Calculated properties

[r²SCAN] AcO3Sb (R3c, no. 161): cell volume per atom = 17.9 Å³ per atom
[r²SCAN+rVV10] GeTe4Tl2 (Pnma, no. 62): cell volume per atom = 33.4 Å³ per atom
[r²SCAN] BaTeF6 (Cm): cell volume per atom = 15.6 Å³ per atom [experimental value: BaTeF6 (Fdd2): volume = 16.11 Å³/atom (diffraction)]
[HSE] PbSb2O6-type SrSb2O6 (P-31m): cell volume per atom = 14.5 Å³ per atom [experimental value: volume = 14.35 Å³/atom (294 K, diffraction)]
[r²SCAN] TiNbMn2Ni4Sb4 (I-4): cell volume per atom = 17.5 Å³ per atom
[GGA-PBEsol] Ir6La4O19 (I23, no. 197): cell volume per atom = 12.6 Å³ per atom
[r²SCAN+U] CrO4V (C2/m, no. 12): cell volume per atom = 11.3 Å³ per atom [experimental value: CrO4V (Cmcm): volume = 11.38 Å³/atom (diffraction)]
[r²SCAN] Cu3GaZn2 (P3m1, no. 156): cell volume per atom = 12.8 Å³ per atom
[r²SCAN] HfO9Si3Tl2 (P63/m, no. 176): cell volume per atom = 14.5 Å³ per atom
[r²SCAN] Li2NiGeO4 (P4122): cell volume per atom = 8.7 Å³ per atom
[r²SCAN+rVV10] AlSb (Pm-3n, no. 223): cell volume per atom = 36.4 Å³ per atom [experimental value: AlSb (F-43m): volume = 28.86 Å³/atom (diffraction)]
[r²SCAN+rVV10] As2I2SnZn2 (P-4m2, no. 115): cell volume per atom = 29.7 Å³ per atom
[r²SCAN] Ba2SrTe3 (Immm): cell volume per atom = 42.0 Å³ per atom
[r²SCAN] Cu2ZnO2 (P41212): cell volume per atom = 12.0 Å³ per atom
[r²SCANh] ZnAlON (Pna21): cell volume per atom = 11.0 Å³ per atom
[r²SCAN+rVV10] AlAs4GaHgSi (Pc, no. 7): cell volume per atom = 23.1 Å³ per atom